When ThOF2 in Pmmn, No. 59 is calculated with r2SCAN, the mean atomic volume is 12.6 Å3/atom.

When RbAlS2 in Ama2, No. 40 is calculated with PBEsol, the mean atomic volume is 30.8 Å3/atom.

Experimentally, CaO (Fm-3m) has a volume of 13.92 Å³/atom (298 K, diffraction). We ran PET-OMat-S (machine-learned potential) on CaO and found that its mean atomic volume is 14.2 Å3/atom.

When TiBi2FeO6 in R3, No. 146 is calculated with PBEsol, the mean atomic volume is 12.3 Å3/atom.

When CoAlNO in Pmc21, No. 26 is calculated with MACE-MPA-0 (machine-learned potential) (remark: not the ground state), the mean atomic volume is 11.4 Å3/atom.

When Ti5N4 in I4/m, No. 87 is calculated with GFN1-xTB (tight binding), the mean atomic volume is 10.2 Å3/atom.

We ran GFN1-xTB (tight binding) on Ga4NP2As in Cm (-1.5% uniaxial strain along [001]) and found that its mean atomic volume is 20.1 Å3/atom.

As measured, ZnMoO4 (P-1) has a volume of 14.27 Å³/atom (diffraction). When ZnMoO4 in P2/c, No. 13 is calculated with WC, the mean atomic volume is 10.8 Å3/atom.

When PdAgZnTl in F-43m, No. 216 is calculated with optB86b-vdW, the mean atomic volume is 17.6 Å3/atom.

We ran MACE-MPA-0 (machine-learned potential) on VCrGaC in P-3m1, No. 164 and found that its mean atomic volume is 11.7 Å3/atom.

We ran HSE06 on In4Bi2SeS in I-4m2 and found that its mean atomic volume is 27.1 Å3/atom.

We ran r2SCAN on Co2OS in I-42d, No. 122 (remark: not the ground state; doubtful) and found that its mean atomic volume is 12.1 Å3/atom.

We ran PBEsol on MgCdS2 in Pmn21, No. 31 and found that its mean atomic volume is 23.6 Å3/atom.

We ran MACE-MPA-0+D3(BJ) (machine-learned potential) on Ca2AuO2Cl in R-3m, No. 166 (-2% biaxial strain in the (0001) plane) and found that its mean atomic volume is 18.4 Å3/atom.

When AlSiSbN4 in R3, No. 146 is calculated with LDA, the mean atomic volume is 16.7 Å3/atom.

We ran HISS on BeSe in P63/mmc, No. 194 (at 4 GPa) and found that its mean atomic volume is 14.0 Å3/atom.